MgLa2TiO6 (R-3) by r2SCAN → calculated VBM–CBM gap 3.7 eV
VH4O2Br2 (C2/m) by PBEsol+SOC (remark: not the ground state) → calculated VBM–CBM gap 0.8 eV
La4SeS3Cl4 (Pm) by HSE06 → calculated VBM–CBM gap 2.5 eV
In7P6Sb (R3m), sheared by +4.5% between the [1-100] and [11-20] axes by HSE06 → calculated VBM–CBM gap 0.0 eV
PbBi2S4 (R-3m) by B3LYP → calculated VBM–CBM gap 1.8 eV
BeZn3Te4 (P-43m) by HSE06 → calculated VBM–CBM gap 2.7 eV
SnO (Pca2_1), 2 GPa by LDA → calculated VBM–CBM gap 1.5 eV; vs measured: SnO (P4/nmm) at ambient pressure: band gap 0.7 eV
Cd4Hg3S6Se (R3m) by HISS+SOC → calculated VBM–CBM gap 0.9 eV
CaHAs (Pnma) by DD-r2SCANH → calculated VBM–CBM gap 1.5 eV
ScZnAlO4 (R3m), +2.4% strain along the [0001] axis, no transverse cell relaxation by HSE06 → calculated VBM–CBM gap 4.9 eV
GeSH2 (Cm) by DD-RSH-CAM → calculated VBM–CBM gap 3.6 eV
PdSn (P2_13) by r2SCAN → calculated VBM–CBM gap 0.0 eV; vs measured: PdSn (B31, Pnma): band gap 0 eV (a metal, no gap)